DFT results

- InAu<sub>3</sub> in I4/mmm: DFT (r2SCAN) volume per atom 18 A^3/atom [experiment: InAu3 (Pmmn): volume = 17.98 Å³/atom (diffraction)]
- CuNbSi in Pnma: DFT (r2SCAN) volume per atom 14 A^3/atom
- Zn<sub>2</sub>RuBaGe in P4/mmm: DFT (r2SCAN) volume per atom 23 A^3/atom
- Cu<sub>2</sub>Cs<sub>3</sub>Cl<sub>7</sub> in Ccce: r2SCAN+rVV10 volume per atom 28 A^3/atom
- LaY4 in Cmmm: DFT (r2SCAN) volume per atom 34 A^3/atom
- PtRh<sub>4</sub>La<sub>2</sub>Ge<sub>3</sub> in P-4m2: DFT (r2SCAN) volume per atom 19 A^3/atom
- Bi<sub>2</sub>BaSb in P4/mmm: r2SCAN+rVV10 volume per atom 32 A^3/atom
- Hf<sub>2</sub>Te<sub>3</sub>Se in P-3m1: r2SCAN+rVV10 volume per atom 30 A^3/atom
- LaYPdCu in Amm2: DFT (r2SCAN) volume per atom 24 A^3/atom
- Ir<sub>6</sub>Sc<sub>5</sub>Y in Cmmm: DFT (r2SCAN) volume per atom 17 A^3/atom
- zinc metasilicate in Ibam: DFT (r2SCAN) volume per atom 12 A^3/atom [experiment: ZnSiO3 (C2/c): volume = 11.05 Å³/atom (diffraction)]
- Np<sub>2</sub>ONS in P3m1: DFT (r2SCAN) volume per atom 17 A^3/atom